1. Ga2NAs in P3m1, trigonal, neutral arsenic self-interstitial, 36-atom simulation cell, with respect to the elemental phases: SevenNet-l3i5 (machine-learned potential) (remark: doubtful) ΔE_f 0.69 eV
2. Pd5GaAs in P4/mmm, Zn substituting for Ga, 1 in 4: GGA-PBEsol substitution energy 0.55 eV
3. BeZn3S3Se in P3m1, (11-20) surface, 5.6 Å film: PBE+D3(BJ) valence band maximum below the vacuum level 6.07 eV
4. CsCl-type rubidium bromide, (110) face, 11.5 Å thick film: PBE0@PBE calculated energy gap 5.59 eV [lab value: bulk RbBr (NaCl structure, Fm-3m): band gap = 7.2 eV]
5. LaTaO4 in Cmc21: HSE06@PBE calculated lowest direct band-gap energy E_dir 5.360 eV
6. Al2GaInO6 in R3, rhombohedral: GGA-PBEsol enthalpy of formation -2.33 eV atom⁻¹
7. AlGaN2 in P3m1, trigonal, iron-for-gallium substitution (site 1 of 2), site fraction 1/8: HSEsol calculated width of the largest electronic gap close to E_F 3.045 eV, calculated occupied-unoccupied gap 3.045 eV, total magnetic moment per cell 5 Bohr magnetons, maximum local spin moment 4.011 Bohr magnetons
8. FeCSe3 in R-3c, rhombohedral, aluminum-for-carbon substitution, site fraction 1/6: GGA-PBEsol density of electronic states g(E) within roughly 0.4 eV on either side of the Fermi level 0.589 states/eV per atom, electron spin polarization in an energy window around E_F -0.25 %, total magnetic moment per cell 8.576 Bohr magnetons, maximum local spin moment 2.214 Bohr magnetons
9. rock-salt CdS in Fm-3m: GGA-PBEsol a-axis length 5.397 angstrom, ρ_calc 6.104 g/cc, ⟨d_NN⟩ 2.699 angstrom, mean separation ⟨d⟩ between sulfur and its 6 closest neighbors 2.699 angstrom [lab value: a = 5.464 Å (powder); CdS (phase not stated): density = 4.82 g/cm³ (single crystal, hexagonal, class 6mm)]
10. α-quartz-type beryllium fluoride, oxygen-for-fluorine substitution, site fraction 1/18: optB86b-vdW total magnetic moment per cell 1 Bohr magnetons, maximum local spin moment 0.718 Bohr magnetons
11. HfNbVTiO8 in Pmmm: GGA-PBEsol density of electronic states g(E) within roughly 0.4 eV on either side of the Fermi level 0.386 states/eV per atom, electron spin polarization in an energy window around E_F 69.89 %
12. Si7C3 in Cm, monoclinic, neutral carbon vacancy defect (site 3 of 3), in the silicon-rich limit, using a cell of 30 atoms: GGA-PBE ΔE_f -0.87 eV